Simulation summary

Within revTPSS, B2 NiAl in Pm-3m (-1% uniaxial strain along [110]) is found to have a volume of 11.6 Å³ per atom. When unstrained NiAl (Pm-3m) is measured, the volume is 11.96 Å³/atom (diffraction).